First-principles data

PET-OMat-S (machine-learned potential) gives GeNiPdSi (P2_1/m, No. 11) a bulk modulus of 136 GPa. DFT-LDA predicts that Br2Cl3F3 (Cm, No. 8) (+2.25% biaxial strain in the (001) plane, other dimensions held) (remark: doubtful: it relaxed to a cell whose proportions differ from the given one's by over 8%) has a hole mass (harmonic mean over directions) of 2.106 m_e, an energy relative to the unstrained cell of 2.068 meV/atom and a mean in-plane stress, positive in tension of 0.691 GPa. rev-vdW-DF2 gives O12S3Sn2 (R-3, No. 148) (-2% biaxial strain in the (0001) plane) an energy relative to the unstrained cell of 0.661 meV/atom and a mean in-plane stress, positive in tension of -0.658 GPa. PET-MAD-S 1.6 (machine-learned potential) gives MoSi2Ta (R-3m, No. 166) (remark: without LO-TO splitting) a highest zone-center phonon frequency of 369 cm⁻¹. r²SCAN predicts that Cs2Pb2Cl3Br3 (P-4m2) has a volume of 39 Å³ per atom. HSE06@PBE predicts that hafnium zirconate (HfZrO4) (P-4m2, No. 115) (-1.6% uniaxial strain along [110]) has a theoretical band gap of 6.3 eV. r²SCAN predicts that shandite-type Pb2Rh3Se2 has a lattice constant a of 5.776 Å, a lattice constant c of 14.63 Å, a density of 10.39 g/cm³ and a mean distance to the nearest neighbour of 2.568 Å. In the lab, Pb2Rh3Se2 (R-3m) shows a = 5.724 Å (X-ray diffraction) and a density of 10.76 g/cm³ (X-ray density). GFN1-xTB (tight binding) gives Ge3Si (P-3m1, No. 164) (+1.6% uniaxial strain along [0001]) (remark: without LO-TO splitting) a highest zone-center phonon frequency of 321 cm⁻¹. GGA-PBEsol predicts that aluminum orthoniobate (AlNbO4) (P2/c, No. 13) has a static dielectric constant of 23. Experiment gives AlNbO4 (C2/m) a static permittivity of 12 (ceramic, microwave frequency). HSE06@PBE gives Mg3O8Zn5 (P3m1, No. 156) a theoretical band gap of 2.9 eV. PET-MAD-S 1.6+D3(BJ) (machine-learned potential) gives CaF2 (Fm-3m) (at 2.5 GPa) a volume of 13 Å³ per atom. Experiment gives CaF2 (Fm-3m) at ambient pressure a volume of 13.59 Å³/atom (298 K, diffraction). SevenNet-0 (machine-learned potential) gives HgSTeZn (P3m1, No. 156) a bulk modulus of 43 GPa. GGA-PBEsol predicts that FeCoPd2 (Fm-3m) (on the lattice of FeCoMn2) has a net magnetic moment of 1.2 μB per atom. GGA-PBEsol predicts that Ti2NbTa2C5 (R3m) (-1% uniaxial strain along [1-100]) has a mean transverse strain of 0.236 %. MACE-MPA-0 (machine-learned potential) predicts that zinc metagermanate (ZnGeO3) (C2/m, No. 12) has a volume of 11 Å³ per atom. PET-MAD-S 1.6 (machine-learned potential) gives antiperovskite AlLa3N (at 1 GPa) a volume of 26 Å³ per atom. GFN1-xTB (tight binding) predicts that C4PbSi3 (P3m1, No. 156) (+0.75% uniaxial strain along [11-20]) (remark: without LO-TO splitting) has a highest zone-center phonon frequency of 855 cm⁻¹. GGA-PBE gives LaNaO6Zr2 (I-42m, No. 121) (remark: without LO-TO splitting) a highest zone-center phonon frequency of 775 cm⁻¹. LDA (VWN) gives anatase TiO2 (I41/amd) (-1% biaxial strain in the (110) plane) (remark: doubtful) a hole mass (harmonic mean over directions) of 1.378 m_e. In experiments on unstrained TiO2 (anatase, I41/amd), the hole mass is 0.8 m_e. GGA-PBE gives O4TiV (I-4m2, No. 119) (-3.6% uniaxial strain along [001], other dimensions held) a mean distance to the nearest neighbour of 1.917 Å, a shortest distance from Ti to its first shell of neighbours of 1.923 Å and a longest distance from Ti to its first shell of neighbours of 2.004 Å. PBE0@PBE gives a sheet of GeBiSbTe4 (+3% biaxial strain in its plane) (remark: doubtful) an electron affinity of 4.3 eV. WC gives YSc2In2N5 (R-3m) a theoretical band gap of 1.3 eV. r2SCAN+D4 gives Ga4As3Sb (Cm) a volume of 24 Å³ per atom. GGA-PBE predicts that Fe2CoPd (P4/mmm) has a density of states within about 0.2 eV of the Fermi level of 0.714 states/eV per atom, a mean Fermi velocity of 3.439 10⁵ m/s, a spin polarisation near the Fermi level of -59.44 % and a largest spin moment on one atom of 2.792 μB. GGA-PBEsol predicts that rutile tin(IV) oxide has a volume of 12 Å³ per atom. In experiments on it, the volume is 11.91 Å³/atom (diffraction). GGA-PBEsol predicts that PdNi5Al6 (C2/m) has a volume of 12 Å³ per atom. GGA-PBEsol gives Co9Fe (P-6m2, No. 187) a density of states within about 0.2 eV of the Fermi level of 0.948 states/eV per atom, a spin polarisation near the Fermi level of -59.86 % and a largest spin moment on one atom of 2.374 μB. GGA-PBE gives W2GeSi3 (Aem2) a formation energy of -0.2 eV per atom. GGA-PBE predicts that NaCl-type caesium bromide (remark: without LO-TO splitting) has a highest zone-center phonon frequency of 64 cm⁻¹. Experiment gives CsBr (Pm-3m) a highest zone-centre phonon of 76.39 cm⁻¹ (measured phonon dispersion). GGA-PBEsol predicts that Cu2NiSn (Amm2, No. 38) (+1% biaxial strain in the (001) plane) has a volume of 13 Å³ per atom. Measurements on unstrained Cu2NiSn (Fm-3m) find a volume of 13.26 Å³/atom (diffraction). DFT-LDA gives Zr4SSe4Te3 (Pm) a theoretical band gap of 0.0 eV. GGA-PBE gives Co4Ge4Na3 (I-43m, No. 217) a volume of 17 Å³ per atom.